Calculated properties

Formula, Symmetry, System, Theory, Remark, Result, experiment
TaW, Pm-3m, -, rSCAN, -, D(E) averaged from about 0.4 eV below to about 0.4 eV above E_F 0.692 states/eV per atom; ΔH_mix from the Im-3m end members Ta and W -96.89 meV/atom, -
CdHg4Te5, I-4m2, -, PBEsol+D3, -, minimum optical phonon frequency ω_min at the Γ point (imaginary modes negative) 15.78 cm-1, -
HgZnSeTe, R3m, "(11-20) surface, 8.8 Å thick", PBE+D3(BJ), doubtful: it includes the strain energy of another functional's geometry, E_surf 0.25 J/m², -
aluminium, -, "neutral single vacancy (V_Al), 36-atom host supercell", GGA-PBEsol, -, average outward displacement of the defect's nearest neighbors -0.055 Å; maximum displacement of a host atom from its unrelaxed position 0.056 Å, -
RhWO2S2, Cmmm, -, GGA-PBEsol, -, D(E) averaged from about 0.2 eV below to about 0.2 eV above E_F 0.521 states/eV per atom, -
TiNb2Mo2N5, P3m1, -, r2SCAN meta-GGA, -, D(E) averaged from about 0.4 eV below to about 0.4 eV above E_F 0.359 states/eV per atom, -
quaternary Heusler VFeCoAl, F-43m, "(110) surface, 6.0 Å film", r2SCAN meta-GGA, doubtful: it includes the strain energy of another functional's geometry, E_surf 2.56 J/m², -
In3PAs2, P3m1, "(11-20) surface, 4.2 Å thick", r2SCAN meta-GGA, -, E_vac − E_VBM 5.39 eV, -
MgInAlO4, R3m, "neutral O vacancy (next to 1 Al and 3 Mg), 28-atom cell, from the pure elements", GGA-PBE, -, formation energy 6.21 eV, -
WMoSTe3, P3m1, "aluminum-on-molybdenum substitution (Al_Mo), 1 in every 4 substituted", rev-vdW-DF2, -, unit-cell parameter a 3.422 Å; lattice constant c 14.11 Å; average distance from the dopant site to its 6 nearest neighbors 2.799 Å; relative change in volume per atom 2.060 %, -
WMoSe2Te2, P-6m2, -, GGA-PBE, -, calculated widest band gap in the vicinity of the Fermi level 0.789 eV; calculated HOMO-LUMO gap 0.789 eV, -
Sb2STe2, R3m, "sheet, 1 layer", r2SCAN+D3(BJ), doubtful, E_vac − E_VBM 5.86 eV, -
titanium(II) oxide, P-62m, "(10-10) surface, 15.6 Å thick", GGA-PBE, -, D(E) averaged from about 0.2 eV below to about 0.2 eV above E_F 0.414 states/eV per atom, -
HfRu, Cmmm, "neutral Hf vacancy, under -2% of biaxial strain in the (110) plane, 32-atom cell", GGA-PBEsol, -, D(E) averaged from about 0.4 eV below to about 0.4 eV above E_F 0.300 states/eV per atom, -
fluorite-type CoSi2, Fm-3m, "(111) surface, 9.2 Å film", r2SCAN+rVV10, -, D(E) averaged from about 0.2 eV below to about 0.2 eV above E_F 0.683 states/eV per atom, -
ScAlN2, R-3m, "(10-10) surface, 5.3 Å thick", RPBE, doubtful: it includes the strain energy of another functional's geometry, E_surf 2.03 J/m², -
CoFe, R-3m, "(10-10) surface, 5.0 Å thick", GGA-PBEsol, -, E_surf 2.81 J/m², -
CaMg2Bi2, P-3m1, "neutral bismuth vacancy (V_Bi), 30 atoms per supercell, pure elements as reference", PBE+D3(BJ), doubtful: it includes the strain energy of another functional's geometry, formation energy 3.01 eV, -
TiVWN3, Amm2, "(010) surface, 7.1 Å thick", GGA-PBE, -, D(E) averaged from about 0.2 eV below to about 0.2 eV above E_F 0.534 states/eV per atom, -
GeSSe, P3m1, -, r2SCAN+D3(BJ), -, unit-cell parameter a 3.501 Å; lattice constant c 5.985 Å, -
indium mononitride, -, "(11-20) surface, 7.1 Å thick", r2SCAN meta-GGA, -, calculated bandgap 0.70 eV, bulk InN (P63mc): band gap 0.7 eV (photoluminescence)
TiRuO3, R3c, -, MACE-MPA-0 (machine-learned potential), -, formation energy per atom -2.08 eV/atom, -
LiAlO2, P41212, "(001) surface, 6.3 Å film", HSE06@PBE, -, calculated minimum direct band gap 5.519 eV, -
VCoSi, Pnma, "(100) surface, 8.9 Å film", GGA-PBE, -, E_surf 3.11 J/m², -
GeSiO4, Pc, -, HSE06@PBE, -, calculated bandgap 6.13 eV, -
alpha-SnO, P4/nmm, "sheet, 2 layers", PBE+D3, -, electron affinity (EA) 3.50 eV, "SnO (P4/nmm): electron affinity 3.8 eV (printed film about 4 nm thick, UPS)"
Mg2SnSiN4, I-4, "gallium-on-magnesium substitution (Ga_Mg) (site 1 of 2), 1 in every 8 substituted", GGA-PBEsol, -, unit-cell parameter a 4.708 Å; lattice constant c 8.822 Å; average distance from the dopant site to its 4 nearest neighbors 1.978 Å; relative change in volume per atom 0.163 %, -
Sc3InAlN5, I4mm, "(110) surface, 8.8 Å thick", DFT-LDA, -, E_vac − E_VBM 4.12 eV, -
GaBN2, P3m1, -, r2SCAN meta-GGA, -, calculated bandgap 3.79 eV, -
hafnium zirconate, I41/a, -, r2SCAN meta-GGA, doubtful: it includes the strain energy of another functional's geometry, ΔE_mix vs. P42/nmc ZrO2 and P42/nmc HfO2 0.862 meV/atom, -
Ga8Se7S, P1, "neutral gallium vacancy (V_Ga) (site 3 of 8), 32 atoms per supercell, pure elements as reference", PBE+D3(BJ), -, formation energy 2.33 eV, -
TiTaO4, P21/c, -, r2SCAN+D3(BJ)-ATM, -, D(E) averaged from about 0.4 eV below to about 0.4 eV above E_F 0.313 states/eV per atom; spin polarization near E_F 72.44 %; largest atomic spin magnetic moment 0.587 μ_B, -